MgCdCl4 (C2/m) by r²SCAN (remark: doubtful: it includes the strain energy of another functional's geometry) -> E_f -1.7 eV atom⁻¹
TiTaRuCo (P4mm) by GGA-PBE -> electronic density of states near the Fermi level (within about 0.2 eV) 0.689 states/eV per atom, avg. Fermi velocity vF 3.000 10⁵ m/s, spin polarisation in the vicinity of the Fermi level 29.47 %, largest atomic spin magnetic moment 1.299 μ_B
cubic Fe7Pd (Im-3m) by WC -> electronic density of states near the Fermi level (within about 0.4 eV) 0.902 states/eV per atom, spin polarisation in the vicinity of the Fermi level -25.15 %, largest atomic spin magnetic moment 2.619 μ_B
BiSb3Se2Te4, 2D slab by PBEsol+D3(BJ) (remark: doubtful: it includes the strain energy of another functional's geometry) -> ΔE_mix vs. isostructural 2D BiSb3Te6 and 2D BiSb3Se6 4.481 meV per atom
orthorhombic As4Sr3(010) slab (Fdd2), 8.9 Å film by HSE06@PBE -> ionisation energy 3.6 eV
3R-S2W (R3m), 2D slab, 4 layers by HSE03 (remark: doubtful) -> electron affinity (EA) 3.8 eV
rock-salt MgS (Fm-3m), neutral O interstitial, 32-atom cell by r²SCAN -> calculated largest eigenvalue gap in the neighborhood of the Fermi level 3.328 eV, calculated E_gap (HOMO-LUMO) 3.328 eV
hexagonal Br3CaCs (P6_3/mmc) by PBE0@PBE -> calculated direct gap Eg,dir 6.393 eV
trigonal C2MoSi (P3m1), molybdenum-site niobium (Nb_Mo) (site 1 of 2), 1 in 8 by PW91 (remark: doubtful: it includes the strain energy of another functional's geometry) -> energy of substitution -0.6 eV
MgCd3S2Te2 (R3m) by PET-OMAD-S (machine-learned potential) -> lowest optical phonon frequency at Γ (imaginary shown as negative) 24.54 1/cm
wurtzite GaP(11-20) slab (P6_3mc), 7.6 Å film by GGA-PBEsol -> calculated direct gap Eg,dir 1.831 eV; vs expt.: GaP (wurtzite, P63mc): band gap = 2.13 eV (nanostructure, 4 K)
triclinic As3BiIn12P6Sb2 (P1) by PET-OMat-S (machine-learned potential) -> transverse sound velocity vt of the polycrystalline aggregate 2.158 km s⁻¹, ΘD (elastic) 230.6 K